DFT results

When SnHg2ZnTe4 in P-4m2 is calculated with PBEsol, the mean atomic volume is 35 Å^3/atom. We ran rigid-ion Morse (force field) on tetragonal Zr$_{3}$GeO$_{8}$ in #121 (-1% equibiaxial strain in (110)) and found that its mean atomic volume is 11 Å^3/atom. In experiments on unstrained Zr3GeO8 (I-42m), the volume is 10.91 Å³/atom (diffraction). When rhombohedral Ge$_{7}$S$_{2}$Se$_{2}$Te$_{3}$ in #166 is calculated with PET-OMat-S (machine-learned potential), the mean atomic volume is 24 Å^3/atom. When orthorhombic VTi$_{3}$C$_{2}$Si$_{2}$ in #25 is calculated with HSE06, the mean atomic volume is 13 Å^3/atom. When tetragonal Ca$_{4}$GeAs in #123 is calculated with PBEsol, the mean atomic volume is 29 Å^3/atom. We ran PBEsol on triclinic Na$_{2}$InAlSeS$_{3}$ in #1 and found that its mean atomic volume is 25 Å^3/atom. When tetragonal Si$_{4}$C$_{3}$Ge in #121 is calculated with PET-OMAD-S (machine-learned potential), the mean atomic volume is 12 Å^3/atom. When rhombohedral V$_{4}$Pt in #166 is calculated with PET-MAD-S 1.6 (machine-learned potential), the mean atomic volume is 14 Å^3/atom.